## Ga3P2As in P3m1
GFN1-xTB (tight binding) results
V/N: 23.0 Å³/atom

## tolbachite (copper(II) chloride)
rev-vdW-DF2 results
total magnetic moment per atom: 0.31 μB per atom

## CdHgSSe in P3m1, -3% (0001) biaxial strain
PET-OMAD-S (machine-learned potential) results
remark: without LO-TO splitting
ω_max(Γ): 266 cm^-1

## rock-salt LaS in Fm-3m
DFT-LDA results
average DOS within approximately ±0.2 eV of the Fermi level: 0.466 states/eV per atom
average band velocity magnitude at EF: 8.604 10⁵ m/s
G_VRH: 40.63 GPa
Young's modulus (Voigt–Reuss–Hill average): 106.9 GPa
second-order elastic constant C11: 235.9 GPa
second-order elastic constant C12: 27.46 GPa

## delafossite AgTaN2, +1% (11-20) biaxial strain
r²SCAN results
calculated min. direct gap: 1.513 eV

## Au2CuInSb in P3m1
r²SCAN results
unit-cell parameter a: 4.541 Å
c-axis length: 5.716 Å
mass per unit volume: 11.29 g/cm3
mean nearest-neighbour (NN) spacing: 2.713 Å

## ScBi2FeO6 in R3
GGA-PBE results
remark: doubtful
conduction-band effective mass: 3.59 m_0

## GaS (gallium(II) sulfide) in R-3m, -2.4% (0001) biaxial strain
r²SCANh results
calculated band gap: 2.46 eV
expt.: GaS (3-layer polytype, R-3m): band gap = 2.55 eV (film, room-temperature photoluminescence)

## Y6ScGaN8 in C2/m
SevenNet-l3i5 (machine-learned potential) results
remark: without LO-TO splitting
ω_max(Γ): 578 cm^-1

## PtAu in P-6m2, -0.5% strain applied along the [0001] axis
PET-OMat-S (machine-learned potential) results
strain energy Es: 0.195 meV atom⁻¹
uniaxial tensile stress (negative in compression): -0.763 GPa

## rhombohedral potassium niobate
GGA-PBEsol results
G_VRH: 37.10 GPa
Young's modulus (Voigt–Reuss–Hill average): 101.5 GPa
second-order elastic constant C11: 229.2 GPa
second-order elastic constant C12: 94.56 GPa
second-order elastic constant C13: 68.61 GPa

## Hf2ZrRuN4 in Pmmm, -0.8% biaxial strain in the (001) plane
revTPSS results
average DOS within approximately ±0.2 eV of the Fermi level: 0.341 states/eV per atom

## Sr2TiSnO6 in P4/mmm
AM05 results
calculated band gap: 1.85 eV

## Li8PtO6 in R-3, at 10 GPa
GGA-PBEsol results
remark: without LO-TO splitting
ω_max(Γ): 746 cm^-1

## Ge2Si in P3m1, +1% uniaxial strain along [11-20]
Tersoff (force field) results
strain energy Es: 0.976 meV atom⁻¹
uniaxial tensile stress (negative in compression): 1.435 GPa

## GaAlO3 in Cm, +2% (001) biaxial strain
GGA-PBEsol results
strain energy Es: 8.424 meV atom⁻¹
average in-plane stress (σxx + σyy)/2 (tensile > 0): 6.999 GPa

## InGaSTe in Pm
MACE-MPA-0 (machine-learned potential) results
G_VRH: 10.28 GPa
Young's modulus (Voigt–Reuss–Hill average): 26.88 GPa
VRH Poisson's ratio: 0.308
polycrystalline longitudinal sound velocity: 2.834 km/s
aggregate shear-wave velocity VS: 1.492 km/s
θD from the mean sound velocity: 158.2 K

## EuCaMn4P4 in P2/m
MACE-MPA-0 (machine-learned potential) results
G_VRH: 44.88 GPa
Young's modulus (Voigt–Reuss–Hill average): 111.2 GPa

## In2GaAlN4 in Cm, +2.25% uniaxial strain along [100]
GGA-PBE results
V/N: 13.6 Å³/atom

## VW2NbS8 in P3m1
PBE+D3(BJ) results
total magnetic moment per atom: 0.08 μB per atom

## Ta2IrAl in Pmmm, in the unit cell of Ta2CuAl
GGA-PBE results
remark: doubtful
average band velocity magnitude at EF: 4.079 10⁵ m/s

## HfSiC2 in R3m
GGA-PBE results
remark: doubtful
conduction-band effective mass: 0.48 m_0

## ZrTi3O8 in C222, +0.5% strain applied along the [010] axis
GFN1-xTB (tight binding) results
remark: doubtful
conduction-band effective mass: 1.26 m_0

## FeCoB in Ima2
PET-OMat-S (machine-learned potential) results
V/N: 8.9 Å³/atom